Computed values

We ran r2SCAN on tetragonal As2O5 and found that its D_calc is 4.44 g/cm3, its decomposition energy ΔEd (compound minus competing phases) is -144 meV atom⁻¹ and its cohesive energy of the solid is 4.06 eV per atom. Experiment gives As2O5 (P212121) a cohesive energy of 4.32 eV per atom. Experiment gives As2O5 (amorphous) a density of 4.32 g/cm³ (298 K).
We ran r2SCAN on Zr3(CN2)N3 (space group Pmmm) and found that its D_calc is 4.59 g/cm3, its decomposition energy ΔEd (compound minus competing phases) is 162 meV atom⁻¹, its cohesive energy of the solid is 6.68 eV per atom and its density of states at the Fermi level is 0.09 per eV per atom.
When GeO3Zn ilmenite is calculated with HSE06, the calculated minimum direct energy gap is 4.64 eV, the D_calc is 6.25 g/cm3 and the decomposition energy ΔEd (compound minus competing phases) is 37 meV atom⁻¹.
When the Al4RaRh (212) surface (space group P4/nbm) is calculated with r2SCAN, the surface formation energy is 0.63 J m⁻².
We ran r2SCAN on Ir8Lu5Sc5Si20 (space group Amm2) and found that its K0 is 150 GPa.
We ran HSE06 on Al4Gd3NO11Si (space group F222) and found that its calculated minimum direct energy gap is 3.85 eV and its calculated fundamental gap including spin–orbit effects is 3.85 eV.
When Cu3PS4 (space group Pmn21) is calculated with r2SCAN, the D_calc is 4.24 g/cm3, the decomposition energy ΔEd (compound minus competing phases) is -64 meV atom⁻¹ and the cohesive energy of the solid is 3.73 eV per atom.
We ran G0W0 from r2SCAN (with r2SCAN's spin-orbit coupling added) on TiSn3O8 (space group Pmm2) and found that its calculated G0W0+SOC direct band gap is 3.89 eV and its calculated G₀W₀+SOC gap difference Eg(direct) − Eg(fundamental) is 0.00 eV.
We ran r2SCAN+rVV10 on HLi2O4V (space group P21) and found that its D_calc is 2.58 g/cm3, its decomposition energy ΔEd (compound minus competing phases) is 37 meV atom⁻¹ and its cohesive energy of the solid is 4.99 eV per atom.
We ran r2SCAN on MgBe3SiN4 (space group P21/m) and found that its magnetization M is 0.00 μB per atom.
When the Ca9Na2O4Sn3 (021) surface (space group Cmmm) is calculated with r2SCAN+rVV10, the surface formation energy is 0.98 J m⁻².
When Pb2Ti3O8 (space group C2/m) is calculated with r2SCAN, the magnetization M is 0.00 μB per atom.
When K3Na2In4I9 (space group Immm) is calculated with r2SCAN+rVV10, the K0 is 17 GPa.
We ran r2SCAN on O6Rh3Tl (space group Cmcm) (remark: the magnetic order is undecided) and found that its largest local moment is 0.09 Bohr magnetons, its saturation magnetisation μ_0M_s is 0.04 T, its abs(P(EF)) is 40 % and its energy change from FM to the most stable non-FM ordering is 2 meV per magnetic atom.
We ran r2SCAN+rVV10 on the (110) surface of Zn2AlSbTe2 (space group Cc) and found that its surface formation energy is 0.59 J m⁻².
We ran r2SCAN on Ag2GeS3 (space group Cmc21) and found that its calculated energy band gap is 0.94 eV. Experimentally, Ag2GeS3 (Cmc21) has a band gap of 1.98 eV (optical absorption edge).
When H_{i} in α-MnS is calculated with r2SCAN, the binding energy of a single interstitial H atom is -1.94 eV, the relaxation volume Ω_rel of an interstitial hydrogen atom is 5.6 Å^3 and the M_tot(host cell + one H atom) − M_tot(host cell) is 1 Bohr magnetons.
We ran r2SCAN on CuMg4V3O12 (space group I-42d) and found that its cell volume per atom is 11.0 Å³/atom.
When CS2TiW (space group P3m1) is calculated with r2SCAN+rVV10, the energy barrier for interlayer sliding is 2.30 meV Å⁻² and the barrier height for layer gliding (at the higher-barrier gap where there are two) is 2.30 meV Å⁻².
We ran r2SCAN on the orthorhombic BFe3 (100) surface and found that its surface formation energy is 2.93 J m⁻².
We ran r2SCAN+rVV10 on S3SeW2 (space group Cmce) and found that its magnetization M is 0.00 μB per atom.
When Cu2RbS4V (space group Ama2) (start: r²SCAN) is calculated with GW (G0W0 from r2SCAN), the calculated energy band gap is 2.02 eV. In the lab, Cu2RbS4V (Ama2) shows a band gap of 1.45 eV (optical measurement).
We ran r2SCAN+rVV10 on K3TaTe6Zn2 (space group I4/mcm) and found that its magnetization M is 0.00 μB per atom.
We ran r2SCAN on AlCo5 (space group P4/mmm) and found that its ΔEf is -0.11 eV per atom.
We ran HSE06 on Ga4Li2Mg5Te12 (space group I-4) and found that its calculated minimum direct energy gap is 2.38 eV and its calculated fundamental gap including spin–orbit effects is 2.09 eV.
We ran r2SCAN on Ir5Nb3 (space group P4/mmm) and found that its shear modulus G is 160 GPa and its Young's modulus (Y) is 408 GPa.
When IOSc (space group Pmmn) is calculated with HSE06, the ΔEf is -2.72 eV per atom.
When AlBiCu16Si7Te32Zn7 (space group Cm) is calculated with HSEsol, the cell volume per atom is 26.5 Å³/atom.
We ran r2SCAN on Cu2S4ScY (space group P2/m) and found that its ΔEf is -1.55 eV per atom.
When NaLaTe2 (space group R-3m) is calculated with r2SCAN+rVV10, the ΔEf is -1.65 eV per atom.
We ran r2SCAN on the (101) surface of Rb2CuSbSe4 (space group I-4) and found that its surface formation energy is 0.22 J m⁻².
We ran r2SCAN+rVV10 on Ge3LiP3 (space group P4/m) and found that its cell volume per atom is 22.7 Å³/atom.